Compound  Space group  System  expt.  Theory  Remark  Result
alpha-cristobalite SiO2  P41212  -  a = 4.978, c = 6.948 Å (single crystal, single-crystal X-ray diffraction), density = 2.26 g/cm³ (cristobalite, X-ray density, phase in fly ash sintered at 1200 C, X-ray diffraction)  DFT (LDA)  -  lattice constant a 4.929 Å; lattice constant c 6.838 Å; density 2.402 g/cm³; mean distance to the nearest neighbour 1.610 Å; shortest distance between two atoms 1.610 Å
tin monoxide (SnO)  -  sheet  -  DFT-PBEsol  doubtful: the cells may differ in a second way, such as a distortion that only some of them made, so their differences needn't come from the stated change  lattice constant a 3.538 Å; lattice constant b 4.001 Å; mean distance to the nearest neighbour 2.193 Å; height between the outermost atoms 2.339 Å; mean distance from O to its 3 nearest neighbours 2.214 Å
BiSb5Se3Te6  Cm  -  -  r²SCAN+D3(BJ)  -  lattice constant a 21.92 Å; lattice constant b 4.212 Å; lattice constant c 11.27 Å
Pt2GeSi  Pmc2_1  -  -  DFT-PBE  -  lattice constant a 3.690 Å; lattice constant b 6.102 Å; lattice constant c 5.741 Å; density 12.61 g/cm³; mean distance to the nearest neighbour 2.449 Å; shortest distance between two atoms 2.404 Å
tantalum disilicide (TaSi2)  -  (0001) film, ≈11-Å-thick layer  -  DFT-PBE  -  lattice constant a 4.807 Å; lattice constant b 8.326 Å; mean distance to the nearest neighbour 2.594 Å; height between the outermost atoms 8.995 Å
willemite-II silicon nitride  -  O-for-N substitution (ON), 1 out of 16  -  DFT-PBEsol  -  lattice constant a 6.474 Å; mean distance from the doped site to its 3 nearest neighbours 1.820 Å; change in volume per atom 0.785 %
BaCr2As2  I4/mmm  -  a = 3.963, c = 13.6 Å (tetragonal ThCr2Si2 type, literature experimental lattice parameter)  DFT-PBE  -  lattice constant a 3.967 Å; lattice constant c 13.73 Å
In3Al2AsP4  P1  Hg-for-In substitution (HgIn) (site 1 of 3), 1 out of 9  -  DFT-PBE  -  lattice constant a 4.098 Å; lattice constant b 5.818 Å; lattice constant c 10.87 Å; mean distance from the doped site to its 4 nearest neighbours 2.570 Å; change in volume per atom -0.211 %
LaSc2RuO6  R3  Zr-for-Sc substitution (ZrSc) (site 2 of 2), 25% Zr-doped  -  DFT-PBEsol  -  lattice constant a 5.475 Å; lattice constant c 14.67 Å; mean distance from the doped site to its 6 nearest neighbours 2.105 Å; change in volume per atom 2.700 %
Ga4Al2N5P  P3m1  Zn-for-Al substitution (ZnAl) (next to 4 N), 1 out of 8  -  DFT-r2SCAN  -  lattice constant a 3.251 Å; lattice constant c 16.28 Å; mean distance from the doped site to its 4 nearest neighbours 2.049 Å; change in volume per atom 0.139 %
A15 Zr3Au  -  -  a = 5.482 Å (A15)  DFT-PBEsol  -  lattice constant a 5.448 Å
GaAl2B2As5  Imm2  -  -  DFT-PBEsol  -  lattice constant a 3.710 Å; lattice constant b 3.718 Å; lattice constant c 27.22 Å
Ga6N3AsP2  P31m  Zn-for-Ga substitution (ZnGa) (next to 3 N), 16.7% Zn-doped  -  DFT (LDA)  -  lattice constant a 5.938 Å; lattice constant c 5.973 Å; mean distance from the doped site to its 3 nearest neighbours 2.134 Å; change in volume per atom -1.783 %
lithium bromide (LiBr)  -  (001) film, ≈14-Å-thick layer  -  DFT-PBEsol  -  lattice constant a 3.826 Å; mean distance to the nearest neighbour 2.646 Å; height between the outermost atoms 10.95 Å
2H-MoS2  P63/mmc  Bi substituting for Mo, 1 in 8  -  PBE+D3(BJ)  -  lattice constant a 3.254 Å; lattice constant c 11.87 Å; mean distance from the doped site to its 6 nearest neighbours 2.619 Å; change in volume per atom 5.074 %
C54 titanium disilicide  Fddd  -  a = 4.8, b = 8.27, c = 8.55 Å (quoted from Rosenkranz and Frommeyer, on the paper's own axes), density = 3.9 g/cm³ (orthorhombic)  DFT-PBEsol  -  lattice constant a 4.764 Å; lattice constant b 8.180 Å; lattice constant c 8.523 Å; density 4.161 g/cm³; mean distance to the nearest neighbour 2.528 Å; shortest distance between two atoms 2.521 Å